DFT results

Within PBEsol, MgHf2Rh (P4mm) (at 6 GPa) is found to have an average volume per atom of 18 Å³/atom.

BaSrCu2Si2 (P-3m1) was studied in MACE-MPA-0 (machine-learned potential), where its formation enthalpy equals -0.3 eV/atom.

TiMo5 (P-1) was studied in rev-vdW-DF2, where its DOS within ~0.4 eV of EF equals 0.605 states/eV per atom.

Within PBEsol, TlGaSe2 (Pmn21) is found to have a formation enthalpy of -0.3 eV/atom.

ordered ZnSn0.5Si0.5O3 (R3, No. 146) was studied in SevenNet-0+D3(BJ) (machine-learned potential), where its formation enthalpy equals -1.9 eV/atom.

NaCl-type CdSe (ε_biax = +2% in the (001) plane) was studied in AM05, where its DOS within ~0.2 eV of EF equals 0.292 states/eV per atom and its avg. Fermi velocity vF equals 4.038 10⁵ m/s.

Within r2SCAN, NbV4W (F-43m, No. 216) is found to have a DOS within ~0.2 eV of EF of 0.412 states/eV per atom.

In experiments on LiTaO3 (R3c), the smallest direct gap is 4.9 eV (298 K). Within HSE06, LiTaO3 (Pm-3m) is found to have a computed Eg (direct) of 4.659 eV.

Within PBEsol, Al4CN2O (I-42m) is found to have an average volume per atom of 11 Å³/atom.

Within PBEsol, Zr4CuPdAs6 (I-42m) is found to have a polycrystalline transverse sound velocity of 2.544 km s⁻¹ and a Debye temperature from elastic constants of 323.4 K.

Within PBEsol, ZrAl3-type Pd3In (-1% strain applied along the [001] axis) (remark: without LO-TO splitting) is found to have a highest Γ-point phonon frequency of 210 cm⁻¹.

Within r2SCAN, TaWV2C4 (P3m1) is found to have a mass density of 10.55 g cm⁻³, a mean NN distance of 2.152 Å, a lattice parameter along the a axis of 2.920 Å, a lattice constant c of 10.97 Å and a mean distance d_avg of the 6 nearest atoms from the V site of 2.133 Å.

ScCu4In (F-43m) was studied in r2SCAN, where its average volume per atom equals 14 Å³/atom.

Ba2LaRuO6 (P-1, No. 2) (at p = 8 GPa) was studied in HSE06 (remark: not the ground state), where its longest O bond length in the first coordination shell equals 1.926 Å and its volume change equals -5.193 %.

B2CTe (I-42d, No. 122) was studied in HSE06, where its computed Eg (direct) equals 0.974 eV and its harmonic mean of the directional hole effective masses equals 0.375 m_0.

CoZn5 (R32, No. 155) was studied in HISS (remark: without LO-TO splitting), where its highest Γ-point phonon frequency equals 233 cm⁻¹.

Within PBEsol, Zr2PtNiGe2 (R3m, No. 160) is found to have a harmonic mean of the directional hole effective masses of 0.697 m_0, a Voigt–Reuss–Hill shear modulus of 72.07 GPa, an E_VRH of 187.0 GPa, a C11 of 249.4 GPa and a C12 of 108.9 GPa.

InVO2 (R-3m, No. 166) (shear strain of +4.5% between the [0001] and [1-100] directions) was studied in PBEsol, where its DOS within ~0.2 eV of EF equals 0.810 states/eV per atom, its avg. Fermi velocity vF equals 2.064 10⁵ m/s, its spin polarization around the Fermi energy equals 83.16 %, its maximum site-projected spin moment equals 1.353 Bohr magnetons, its elastic strain energy equals 1.945 meV atom⁻¹ and its shear stress τ equals 1.032 GPa.

In2AlP2As (I-4m2, No. 119) (ε_biax = +1.6% in the (001) plane, all other strains zero) was studied in PET-OMAD-S+D3(BJ) (machine-learned potential), where its elastic strain energy equals 5.798 meV atom⁻¹ and its average in-plane stress (tensile positive) equals 2.345 GPa.

Within SevenNet-0+D3(BJ) (machine-learned potential), In7PAs6 (R3m, No. 160) (+1% strain applied along the [11-20] axis) is found to have an elastic strain energy of 0.464 meV atom⁻¹ and a uniaxial stress σ (positive in tension) of 0.524 GPa.

Ti2WB2 (P4/mbm, No. 127) was studied in HISS+SOC, where its computed bandgap energy equals 0.0 eV.

Experiment gives PbSe (Fm-3m) a band gap of 0.28 eV (direct). rock salt PbSe (Fm-3m, No. 225) was studied in CAM-B3LYP, where its computed bandgap energy equals 3.0 eV.

Within r2SCAN, LiLuSi2O6 (R-3, No. 148) is found to have a formation enthalpy of -3.0 eV/atom.

TaPt2 (Immm, No. 71) (at p = 12 GPa) was studied in PBEsol, where its computed bandgap energy equals 0.0 eV.

Ga7As5Sb2 (I-4m2) was studied in PET-OMat-S (machine-learned potential), where its softest optical mode frequency at q = 0 (negative if unstable) equals 41.16 cm⁻¹, its isotropic average of the lattice thermal conductivity tensor at room temperature equals 14.74 W/(m·K), its lattice contribution to the thermal conductivity normal to the c axis at room temperature equals 17.12 W/(m·K) and its mean phonon thermal conductivity κph at room temperature, excluding phonon-isotope scattering equals 14.96 W/(m·K).

Within LDA, ordered Ba0.5Ca0.5As (P-6m2, No. 187) is found to have a formation enthalpy of -1.1 eV/atom.

Co3Al2Ge (Cmmm) was studied in vdW-DF2, where its DOS within ~0.2 eV of EF equals 0.438 states/eV per atom, its spin polarization around the Fermi energy equals 49.88 % and its maximum site-projected spin moment equals 0.555 Bohr magnetons.

Within LDA, Bi3FeO (Pm-3m, No. 221) (remark: not the ground state; without LO-TO splitting) is found to have a highest Γ-point phonon frequency of 247 cm⁻¹.

When unstrained HgSe (F-43m) is measured, the highest zone-centre phonon is 133 cm⁻¹ (90 K, Raman scattering). tiemannite (HgSe) (-1.5% strain applied along the [111] axis) was studied in N12 (remark: without LO-TO splitting), where its highest Γ-point phonon frequency equals 120 cm⁻¹.

Within r²SCAN0, Ga2Al2N3P (Cmm2, No. 35) is found to have a computed Eg (direct) of 1.784 eV.

YScIn2N4 (Pmm2, No. 25) (-3% strain applied along the [001] axis) was studied in r2SCAN, where its average volume per atom equals 13 Å³/atom.

Within r2SCAN, MnPSe (Pmn21, No. 31) is found to have a softest optical mode frequency at q = 0 (negative if unstable) of 159.3 cm⁻¹.